crystal; symmetry; system; method; remark; result; expt.
Ba₃Au₄Sb₄; #71; (121) facet; r²SCAN+rVV10; -; surface energy σ 0.55 J/m2; -
SrZn₁₅Si₁₆As₁₆P₁₆; #5; -; r²SCANh; -; net spin moment 0.00 μ_B/atom; -
LaNiCuSi₂; #119; (112) facet, without spin polarization; DFT (r2SCAN); -; WF 3.90 eV; -
WMn₃B₄; #6; (101) facet; DFT (r2SCAN); -; surface energy σ 2.75 J/m2; -
Li₄PtIn; #191; -; DFT (r2SCAN); -; mean atomic volume 15.5 Å3/atom; -
Ti₃Re₂Cu; #123; -; DFT (r2SCAN); -; net spin moment 0.00 μ_B/atom; -
TlScS2; P63/mmc; -; r²SCAN, without spin-orbit coupling, over all directions; -; effective mass of electrons 1.13 mₑ; -
Ba3SiO5; I4/mcm; -; DFT (r2SCAN); -; total (electronic + ionic) dielectric constant 22.8; -
HgCd₃Se₄; #31; (230) facet; r²SCAN+rVV10; -; surface energy σ 0.38 J/m2; -
CuAu-ordered InGaP₂; #115; Cr substituting for In (Cr_{In}); the study of a defect (r²SCAN, against HSE06's band edges); -; E_f(defect) at EF = (EV + EC)/2 for the most favorable chemical potentials 1.35 eV; -
pyrite-type nickel disulphide; -; -; DFT (r2SCAN); -; net spin moment 0.00 μ_B/atom; -
Al₃Si; #221; (110) facet; DFT (r2SCAN); -; surface energy σ 0.77 J/m2; -
Ta₃B₂; #127; single antimony impurity atom; DFT (r2SCAN); -; "dilute heat of solution of Sb 3.03 eV; enthalpy of solution of Sb at saturation 3.31 eV; misfit volume of Sb 18.2 Å^3"; -
Co3AlSi5; C2/c; -; DFT (r2SCAN); -; average vacancy-set energy 1.64 eV; -
La₄Ge₃Sb; #65; -; DFT (r2SCAN); -; bulk elastic modulus 57 GPa; -
Cu6TaNbTe8; P-4m2; -; r²SCAN+rVV10; -; mean atomic volume 25.7 Å3/atom; -
Sc₂ZrN; #71; -; r²SCAN+rVV10; -; net spin moment 0.00 μ_B/atom; -
Bi6MoO12; R-3; -; r²SCAN+rVV10; -; "elongation of the equilibrium crystal shape 1.53; flatness of the Wulff polyhedron 1; largest {hkl} Wulff area fraction 54 %; Wulff-averaged surface energy 0.50 J/m2; formation energy ΔEf for a 5 nm crystallite -1.472 eV/atom; sphericity Ψ of the equilibrium particle shape 0.897"; -
Y₃Mg₂Ru; #65; -; DFT (r2SCAN); -; mean atomic volume 24.9 Å3/atom; -
La₃Pd₄; #148; (145̄0) facet; RPBE; -; RPBE E_ads(O₂, molecular) -4.15 eV; -
SbS₇F₄₈; #229; -; rev-vdW-DF2; the magnetic order is undecided; net spin moment 0.02 μ_B/atom; -
Ga₂TeSe; #160; neutral Ga monovacancy (V_{Ga}); r²SCAN+rVV10; -; change in net magnetic moment per vacancy 0.00 μB; -
Sr3PbCl8; I4/mmm; (112) surface; DFT (r2SCAN); -; IP 7.45 eV; -
BaTl₈; #139; -; r²SCAN+rVV10; -; "rigidity modulus 9 GPa; Young's modulus 24 GPa"; -
MnNi₃Ge₂; #11; elements: metals; DFT (r2SCAN); -; minimum site-exchange energy of two unlike atoms 0.42 eV; -
Mn₂Fe₂₁B₆; #225; -; DFT (r2SCAN); -; "crystallographic density Dx 7.35 g cm⁻³; energy relative to competing phases 52 meV per atom; cohesion energy 5.00 eV/atom; total density of states (TDOS) at EF 0.69 per eV per atom"; -
zinc tin diarsenide (ZnSnAs₂); #115; -; r²SCAN+rVV10; -; "elongation of the equilibrium crystal shape 1; flatness of the Wulff polyhedron 1.21; largest {hkl} Wulff area fraction 31 %; Wulff-averaged surface energy 0.82 J/m2; formation energy ΔEf for a 5 nm crystallite -0.087 eV/atom; sphericity Ψ of the equilibrium particle shape 0.96"; -
barium nickel tetrafluoride (BaNiF₄); #36; -; DFT (r2SCAN); -; formation energy from the elements -3.24 eV/atom; -
schafarzikite (FeSb₂O₄); -; -; r²SCAN+U; -; mean atomic volume 16.0 Å3/atom; volume = 15.60 Å³/atom (diffraction)
Ba₂CuO₂Cl; #166; (0001) facet; r²SCAN+rVV10; -; surface energy σ 0.59 J/m2; -
Ag₂SnTe₃; #9; -; DFT (r2SCAN); -; bulk elastic modulus 39 GPa; -
PrRhSi₂; #63; (111) facet; DFT (r2SCAN); -; surface energy σ 1.36 J/m2; -